First-principles data

When NaBeAs in P63/mmc is calculated with DFT (PBE), the Hill shear modulus is 32.96 GPa, the Hill Young's modulus E<sub>H</sub> is 79.37 GPa, the single-crystal elastic constant C11 is 151.9 GPa, the single-crystal elastic constant C12 is 33.92 GPa and the single-crystal elastic constant C13 is 8.94 GPa. We ran DFT-LDA on 2H-Te<sub>2</sub>W and found that its Hill shear modulus is 43.24 GPa, its Hill Young's modulus E<sub>H</sub> is 103.2 GPa, its single-crystal elastic constant C11 is 159.6 GPa, its single-crystal elastic constant C12 is 35.12 GPa and its single-crystal elastic constant C13 is 19.05 GPa. Measurements on Te2W (Pmn21) find a Young's modulus of 149.1 GPa (monolayer). When ClI<sub>2</sub>K<sub>3</sub> in P-3m1 is calculated with MACE-MPA-0 (machine-learned potential), the Hill shear modulus is 6.77 GPa, the Hill Young's modulus E<sub>H</sub> is 17.30 GPa, the single-crystal elastic constant C11 is 21.41 GPa, the single-crystal elastic constant C12 is 8.28 GPa, the single-crystal elastic constant C13 is 9.46 GPa and the single-crystal elastic constant C33 is 19.09 GPa. When cubic perovskite HfO<sub>3</sub>Sr is calculated with DFT (PBE), the Hill shear modulus is 102.3 GPa, the Hill Young's modulus E<sub>H</sub> is 253.1 GPa, the single-crystal elastic constant C11 is 330.3 GPa, the single-crystal elastic constant C12 is 75.97 GPa and the single-crystal elastic constant C44 is 88.35 GPa. When HfO3Sr (Pnma) is measured, the Young's modulus is 219.8 GPa (polycrystal). When HfO3Sr (orthorhombic perovskite, Pnma) is measured, the shear modulus is 87.9 GPa (ceramic, 298 K, 91% dense, ultrasonic pulse-echo). We ran PET-OMat-S (machine-learned potential) on Ge<sub>3</sub>Ni<sub>2</sub>Pt<sub>2</sub>Si in Pm and found that its Hill shear modulus is 52.54 GPa and its Hill Young's modulus E<sub>H</sub> is 140.2 GPa. We ran MACE-MPA-0 (machine-learned potential) on AlO<sub>3</sub>Ti in R3c and found that its Hill shear modulus is 81.20 GPa, its Hill Young's modulus E<sub>H</sub> is 214.2 GPa, its single-crystal elastic constant C11 is 355.0 GPa, its single-crystal elastic constant C12 is 187.1 GPa, its single-crystal elastic constant C13 is 118.8 GPa and its single-crystal elastic constant C33 is 261.1 GPa. When SiGe7 in P-43m is calculated with DFT (PBEsol), the Hill shear modulus is 49.91 GPa, the Hill Young's modulus E<sub>H</sub> is 121.6 GPa, the single-crystal elastic constant C11 is 121.2 GPa, the single-crystal elastic constant C12 is 47.21 GPa, the single-crystal elastic constant C44 is 61.02 GPa and the Poisson's ratio from the Hill-averaged bulk and shear moduli is 0.218. When GaN<sub>2</sub>Sc in P4/mmm is calculated with DFT (PBEsol), the Hill shear modulus is 142.7 GPa, the Hill Young's modulus E<sub>H</sub> is 348.8 GPa, the single-crystal elastic constant C11 is 432.1 GPa, the single-crystal elastic constant C12 is 70.57 GPa, the single-crystal elastic constant C13 is 133.3 GPa and the single-crystal elastic constant C33 is 343.4 GPa. We ran SevenNet-0 (machine-learned potential) on Ni<sub>2</sub>RuSi<sub>3</sub>Zr<sub>3</sub> in P3m1 and found that its Hill shear modulus is 24.15 GPa, its Hill Young's modulus E<sub>H</sub> is 68.43 GPa, its single-crystal elastic constant C11 is 160.0 GPa, its single-crystal elastic constant C12 is 117.9 GPa, its single-crystal elastic constant C13 is 129.9 GPa and its single-crystal elastic constant C33 is 157.3 GPa. When Al<sub>4</sub>AsP<sub>3</sub> in Amm2 is calculated with PET-OMAD-S+D3(BJ) (machine-learned potential), the Hill shear modulus is 40.20 GPa, the Hill Young's modulus E<sub>H</sub> is 103.9 GPa, the Poisson's ratio from the Hill-averaged bulk and shear moduli is 0.292, the hardness (Vickers, empirical estimate) is 6.070 GPa, the isotropic aggregate V<sub>P</sub> is 6.998 km s⁻¹ and the isotropic aggregate V<sub>S</sub> is 3.794 km s⁻¹. We ran SevenNet-l3i5 (machine-learned potential) on Ge<sub>3</sub>Ir<sub>3</sub>PtSi in Pm and found that its Hill shear modulus is 37.65 GPa and its Hill Young's modulus E<sub>H</sub> is 105.3 GPa. We ran MACE-MPA-0 (machine-learned potential) on Al<sub>3</sub>CuGa<sub>2</sub>O<sub>8</sub> in P1 (remark: doubtful) and found that its Hill shear modulus is 60.92 GPa, its Hill Young's modulus E<sub>H</sub> is 163.3 GPa, its Poisson's ratio from the Hill-averaged bulk and shear moduli is 0.340, its isotropic aggregate V<sub>P</sub> is 7.299 km s⁻¹, its isotropic aggregate V<sub>S</sub> is 3.591 km s⁻¹ and its Debye temperature Θ<sub>D</sub> from the average sound velocity is 551.0 K. We ran PET-MAD-S 1.6 (machine-learned potential) on rock-salt TiN in Fm-3m and found that its Hill shear modulus is 153.3 GPa, its Hill Young's modulus E<sub>H</sub> is 382.4 GPa, its single-crystal elastic constant C11 is 550.1 GPa, its single-crystal elastic constant C12 is 103.4 GPa and its single-crystal elastic constant C44 is 118.6 GPa. Experimentally, TiN (Fm-3m) has a shear modulus of 173 GPa (Brillouin scattering), a Young's modulus of 343 GPa, a C11 of 625 GPa (cubic), a C12 of 171 GPa (cubic) and a C44 of 170 GPa (cubic). We ran r²SCAN+rVV10 on B2 AuCs and found that its Hill shear modulus is 9.17 GPa, its Hill Young's modulus E<sub>H</sub> is 23.28 GPa, its single-crystal elastic constant C11 is 24.62 GPa, its single-crystal elastic constant C12 is 12.90 GPa and its single-crystal elastic constant C44 is 12.39 GPa. When Hg2ZnS2Se in P3m1 is calculated with DFT (PBE) (remark: doubtful), the Hill shear modulus is 16.69 GPa, the Hill Young's modulus E<sub>H</sub> is 45.13 GPa, the single-crystal elastic constant C11 is 72.19 GPa, the single-crystal elastic constant C12 is 37.87 GPa, the single-crystal elastic constant C13 is 36.22 GPa and the single-crystal elastic constant C33 is 95.48 GPa. We ran MACE-MPA-0 (machine-learned potential) on AlGaInN<sub>3</sub> in Cc and found that its Hill shear modulus is 86.24 GPa, its Hill Young's modulus E<sub>H</sub> is 219.8 GPa, its maximum zone-centre phonon frequency ω<sub>max</sub> of the modelled cell is 682.5 cm-1, its E − E(Cm order, 71% unlike pairs) is 0.388 meV/atom, its Poisson's ratio from the Hill-averaged bulk and shear moduli is 0.274 and its hardness (Vickers, empirical estimate) is 13.02 GPa. We ran SevenNet-l3i5+D3(BJ) (machine-learned potential) on GaAl5N6 in R3 and found that its Hill shear modulus is 112.2 GPa, its Hill Young's modulus E<sub>H</sub> is 283.5 GPa, its single-crystal elastic constant C11 is 364.1 GPa, its single-crystal elastic constant C12 is 142.9 GPa, its single-crystal elastic constant C13 is 106.6 GPa and its single-crystal elastic constant C33 is 361.3 GPa. When BiSbSe<sub>3</sub> in R3m is calculated with DFT-LDA, the Hill shear modulus is 29.41 GPa, the Hill Young's modulus E<sub>H</sub> is 73.11 GPa, the single-crystal elastic constant C11 is 100.8 GPa, the single-crystal elastic constant C12 is 28.10 GPa, the single-crystal elastic constant C13 is 30.71 GPa and the single-crystal elastic constant C33 is 58.57 GPa. We ran PET-MAD-S 1.6 (machine-learned potential) on AlAsInP in Pmm2 and found that its Hill shear modulus is 34.44 GPa, its Hill Young's modulus E<sub>H</sub> is 88.23 GPa, its Poisson's ratio from the Hill-averaged bulk and shear moduli is 0.281, its hardness (Vickers, empirical estimate) is 5.200 GPa, its isotropic aggregate V<sub>P</sub> is 5.160 km s⁻¹ and its isotropic aggregate V<sub>S</sub> is 2.848 km s⁻¹. We ran optB88-vdW on 1T-Se<sub>2</sub>Sn in P-3m1 and found that its Hill shear modulus is 17.04 GPa, its Hill Young's modulus E<sub>H</sub> is 43.34 GPa, its single-crystal elastic constant C11 is 93.78 GPa, its single-crystal elastic constant C12 is 26.04 GPa and its single-crystal elastic constant C13 is 17.68 GPa. We ran r2SCAN meta-GGA on CdSSeZn in Pmm2 and found that its Hill shear modulus is 22.80 GPa, its Hill Young's modulus E<sub>H</sub> is 61.11 GPa, its Poisson's ratio from the Hill-averaged bulk and shear moduli is 0.340, its isotropic aggregate V<sub>P</sub> is 4.322 km s⁻¹ and its isotropic aggregate V<sub>S</sub> is 2.128 km s⁻¹. When SSe<sub>3</sub>Zr<sub>2</sub> in C2 is calculated with MACE-MPA-0 (machine-learned potential), the Hill shear modulus is 3.33 GPa, the Hill Young's modulus E<sub>H</sub> is 7.96 GPa, the Poisson's ratio from the Hill-averaged bulk and shear moduli is 0.195, the isotropic aggregate V<sub>P</sub> is 1.572 km s⁻¹, the isotropic aggregate V<sub>S</sub> is 0.968 km s⁻¹ and the Debye temperature Θ<sub>D</sub> from the average sound velocity is 97.07 K. We ran SevenNet-0 (machine-learned potential) on beta-quartz O<sub>2</sub>Si and found that its Hill shear modulus is 33.34 GPa, its Hill Young's modulus E<sub>H</sub> is 92.27 GPa, its total energy with respect to the Pna21 structure is 11.61 meV/atom, its Poisson's ratio from the Hill-averaged bulk and shear moduli is 0.384, its isotropic aggregate V<sub>P</sub> is 8.637 km s⁻¹ and its isotropic aggregate V<sub>S</sub> is 3.749 km s⁻¹. In experiments on it, the shear modulus is 41.5 GPa (high quartz, high-temperature phase), the Young's modulus is 99.1 GPa (high quartz, high-temperature phase), the Poisson's ratio is 0.194 (high quartz, high-temperature phase), the longitudinal speed of sound is 6.964 km/s (β-quartz, single crystal, 1000 K, Hill average from single-crystal constants, resonance) and the transverse speed of sound is 4.015 km/s (β-quartz, single crystal, 1000 K, Hill average from single-crystal constants, resonance). We ran MEAM (force field) on AlN in P63/mmc (started as NiAs type) and found that its Hill shear modulus is 145.8 GPa, its Hill Young's modulus E<sub>H</sub> is 363.9 GPa, its energy difference ΔE with respect to the zincblende phase is 192.8 meV/atom, its Poisson's ratio from the Hill-averaged bulk and shear moduli is 0.248, its isotropic aggregate V<sub>P</sub> is 10.70 km s⁻¹ and its isotropic aggregate V<sub>S</sub> is 6.196 km s⁻¹. Experimentally, AlN (P63mc) has a shear modulus of 131 GPa (ceramic, average over several tests, plate impact tests), a Young's modulus of 310 GPa (ceramic, 99.8% pure), a Poisson's ratio of 0.25 (ceramic, 298 K) and a longitudinal speed of sound of 11 km/s. Experimentally, AlN (wurtzite, P63mc) has a transverse speed of sound of 6333 m/s. We ran PET-OMat-S (machine-learned potential) on CSi<sub>5</sub> in P3m1 and found that its Hill shear modulus is 61.05 GPa, its Hill Young's modulus E<sub>H</sub> is 151.9 GPa, its single-crystal elastic constant C11 is 165.5 GPa, its single-crystal elastic constant C12 is 49.51 GPa, its single-crystal elastic constant C13 is 57.44 GPa and its single-crystal elastic constant C33 is 246.7 GPa. We ran MACE-MPA-0 (machine-learned potential) on Nb2Zr2TiN5 in R-3m and found that its Hill shear modulus is 109.8 GPa, its Hill Young's modulus E<sub>H</sub> is 291.6 GPa, its single-crystal elastic constant C11 is 421.9 GPa, its single-crystal elastic constant C12 is 192.7 GPa, its single-crystal elastic constant C13 is 238.2 GPa and its single-crystal elastic constant C33 is 371.9 GPa. We ran SevenNet-0 (machine-learned potential) on NaCl-type AsSc and found that its Hill shear modulus is 30.27 GPa, its Hill Young's modulus E<sub>H</sub> is 80.65 GPa, its single-crystal elastic constant C11 is 134.1 GPa, its single-crystal elastic constant C12 is 53.09 GPa, its single-crystal elastic constant C44 is 24.87 GPa and its Poisson's ratio from the Hill-averaged bulk and shear moduli is 0.332. We ran PET-OMAD-S (machine-learned potential) on zinc-blende TeZn and found that its Hill shear modulus is 23.38 GPa, its Hill Young's modulus E<sub>H</sub> is 60.52 GPa, its single-crystal elastic constant C11 is 68.88 GPa, its single-crystal elastic constant C12 is 39.17 GPa, its single-crystal elastic constant C44 is 31.68 GPa and its Poisson's ratio from the Hill-averaged bulk and shear moduli is 0.294. Measurements on it find a shear modulus of 23.5 GPa, a Young's modulus of 60 GPa (polycrystal, 298 K), a C11 of 71.3 GPa (300 K), a C12 of 40.78 GPa (cubic, single crystal, 298 K, constant E), a C44 of 31.2 GPa (300 K) and a Poisson's ratio of 0.3 (isotropic average of measured elastic constants). We ran PET-OMat-S (machine-learned potential) on Hg<sub>4</sub>Mg<sub>2</sub>S<sub>3</sub>Te<sub>3</sub> in P3m1 and found that its Hill shear modulus is 13.83 GPa, its Hill Young's modulus E<sub>H</sub> is 37.13 GPa, its single-crystal elastic constant C11 is 60.00 GPa, its single-crystal elastic constant C12 is 32.98 GPa, its single-crystal elastic constant C13 is 24.93 GPa and its single-crystal elastic constant C33 is 66.99 GPa. When Se<sub>3</sub>W in Pm-3m is calculated with PET-MAD-S 1.6 (machine-learned potential), the Hill shear modulus is 22.73 GPa, the Hill Young's modulus E<sub>H</sub> is 62.25 GPa, the single-crystal elastic constant C11 is 176.4 GPa, the single-crystal elastic constant C12 is 31.25 GPa, the single-crystal elastic constant C44 is 7.61 GPa and the Poisson's ratio from the Hill-averaged bulk and shear moduli is 0.370. When Co in Fm-3m is calculated with MACE-MPA-0 (machine-learned potential), the Hill shear modulus is 105.5 GPa, the Hill Young's modulus E<sub>H</sub> is 270.4 GPa, the single-crystal elastic constant C11 is 292.7 GPa, the single-crystal elastic constant C12 is 162.9 GPa and the single-crystal elastic constant C44 is 146.1 GPa. Measurements on Co (Fm-3m) find a Young's modulus of 199.7 GPa (β (fcc), 298 K), a C11 of 225 GPa (298 K), a C12 of 160 GPa (298 K) and a C44 of 92 GPa (298 K). Measurements on Co (P63/mmc) find a shear modulus of 75 GPa. When cubic O<sub>3</sub>SnSr in Pm-3m is calculated with rigid-ion Morse (force field), the Hill shear modulus is 92.95 GPa, the Hill Young's modulus E<sub>H</sub> is 232.4 GPa, the single-crystal elastic constant C11 is 288.3 GPa, the single-crystal elastic constant C12 is 88.62 GPa, the single-crystal elastic constant C44 is 88.62 GPa and the Poisson's ratio from the Hill-averaged bulk and shear moduli is 0.250.